Computed values

1. TiLa4CAs4 in P-6m2: PET-OMat-S (machine-learned potential) second-order elastic constant C44 12.66 GPa, νH 0.395
2. CrMnPt2Cd2 in R3m: PET-OMat-S (machine-learned potential) (remark: not the ground state) second-order elastic constant C44 19.21 GPa
3. HgZnTe2 in P63mc: Stillinger-Weber (force field) second-order elastic constant C44 13.70 GPa, νH 0.341, speed of sound (longitudinal, polycrystalline) 3.178 km/s, shear sound speed (polycrystalline) 1.562 km/s, Debye temperature from elastic constants 166.4 K
4. FeLaO2S in P4/mmm: SevenNet-l3i5 (machine-learned potential) second-order elastic constant C44 21.48 GPa, νH 0.312, speed of sound (longitudinal, polycrystalline) 5.338 km/s, shear sound speed (polycrystalline) 2.792 km/s, Debye temperature from elastic constants 379.1 K
5. Nb4WCN4 in R3m: PET-OMat-S (machine-learned potential) second-order elastic constant C44 146.8 GPa, νH 0.351, speed of sound (longitudinal, polycrystalline) 6.708 km/s, shear sound speed (polycrystalline) 3.211 km/s, Debye temperature from elastic constants 482.7 K
6. Au2AgIn in P3m1: SevenNet-l3i5 (machine-learned potential) second-order elastic constant C44 14.18 GPa, νH 0.468
7. β-brass (CuZn) in Pm-3m: WC second-order elastic constant C44 95.57 GPa, νH 0.377; vs measured: C44 82.4 GPa (298 K, adiabatic), Poisson's ratio 0.356 (298 K, adiabatic, Hill average of single-crystal elastic constants, ultrasonic)
8. LaTiBiO6 in P312: SevenNet-l3i5 (machine-learned potential) second-order elastic constant C44 46.37 GPa, νH 0.338, speed of sound (longitudinal, polycrystalline) 5.316 km/s, shear sound speed (polycrystalline) 2.631 km/s, Debye temperature from elastic constants 358.6 K
9. β′-ZnAg in Pm-3m: DFT-PBEsol second-order elastic constant C44 66.51 GPa, νH 0.392; vs measured: C44 54.8 GPa (ultrasonic pulse-echo data of Matsuo 1980)
10. TaNb4C5 in P-6m2: PET-OMat-S (machine-learned potential) second-order elastic constant C44 42.22 GPa, νH 0.356, speed of sound (longitudinal, polycrystalline) 6.650 km/s, shear sound speed (polycrystalline) 3.146 km/s, Debye temperature from elastic constants 463.9 K
11. CrHfN2 in P4/mmm: SevenNet-l3i5 (machine-learned potential) second-order elastic constant C44 46.69 GPa, νH 0.360, speed of sound (longitudinal, polycrystalline) 5.784 km/s, shear sound speed (polycrystalline) 2.701 km/s, Debye temperature from elastic constants 412.4 K
12. ScBi in Fm-3m, on the lattice of ScSb: DFT-PBEsol second-order elastic constant C44 21.86 GPa, νH 0.304, speed of sound (longitudinal, polycrystalline) 4.072 km/s, shear sound speed (polycrystalline) 2.160 km/s, Debye temperature from elastic constants 247.2 K
13. ordered Mg0.5Hg0.5S in P4/mmm: PET-OMat-S (machine-learned potential) second-order elastic constant C44 31.63 GPa, νH 0.300, speed of sound (longitudinal, polycrystalline) 4.304 km/s, shear sound speed (polycrystalline) 2.299 km/s, Debye temperature from elastic constants 281.6 K
14. LaSc2AlO6 in R32: MACE-MPA-0 (machine-learned potential) second-order elastic constant C44 37.98 GPa
15. Sc2RuFeO6 in R3: SevenNet-0 (machine-learned potential) second-order elastic constant C44 58.43 GPa, νH 0.349, speed of sound (longitudinal, polycrystalline) 6.510 km/s, shear sound speed (polycrystalline) 3.136 km/s, Debye temperature from elastic constants 467.0 K
16. MgCd4O5 in R3m: DFT (LDA) second-order elastic constant C44 14.34 GPa